First-principles data

## rhombohedral Be3Zn2S3Se2 (space group R3m, rhombohedral)
DFT-PBEsol results
formation energy: -0.82 eV per atom

## cubic perovskite cesium calcium chloride
SevenNet-0 (machine-learned potential) results
formation energy: -2.37 eV per atom

## orthorhombic CuTlSSe (space group I212121, orthorhombic)
DFT (r2SCAN) results
formation energy: -0.32 eV per atom

## trigonal KLaPbF6 (space group P3, trigonal)
DFT (LDA) results
remark: doubtful: it includes the strain energy of another functional's geometry
formation energy: -3.47 eV per atom

## monoclinic BaAg2TiF8 (space group P2/m, monoclinic)
DFT (r2SCAN) results
formation energy: -2.96 eV per atom

## orthorhombic ordered Hf0.5Zr1.5CN (space group Cmmm, orthorhombic)
DFT-PBEsol results
formation energy: -1.49 eV per atom

## Al3InAsSb3 (space group Cm)
DFT-PBEsol results
formation energy: -0.16 eV per atom

## hexagonal Ti4Al3 (space group P6/mmm, hexagonal)
DFT (LDA) results
formation energy: -0.37 eV per atom

## cubic Zr2CrAu (space group Fm-3m, cubic)
DFT-PBEsol results
formation energy: -0.09 eV per atom

## orthorhombic InGa2NAs2 (space group Imm2, orthorhombic)
PET-MAD-S 1.6 (machine-learned potential) results
formation energy: -0.20 eV per atom

## SrBa3S4 (space group P4/mmm)
PET-OMat-S (machine-learned potential) results
formation energy: -2.09 eV per atom

## tetragonal Pt3Al (space group I4/mcm, tetragonal)
WC results
formation energy: -0.74 eV per atom
observed: Pt3Al (P4/mbm): formation enthalpy = -280 kJ/mol, or -0.7255 eV/atom (quoted from the de Boer 1988 and Pretorius 1991 compilations)

## monoclinic ordered Mg0.25Cd0.75Te0.75S0.25 (space group Cm, monoclinic)
DFT-PBEsol results
formation energy: -0.56 eV per atom

## rhombohedral VInO2 (space group R-3m, rhombohedral)
vdW-DF-C09 results
formation energy: -1.95 eV per atom

## rhombohedral Be2Zn3Se5 (space group R3m, rhombohedral)
PET-MAD-S 1.6 (machine-learned potential) results
formation energy: -0.86 eV per atom

## monoclinic Y2La2ON3 (space group Pm, monoclinic)
hybrid DFT (HSE06) results
formation energy: -1.97 eV per atom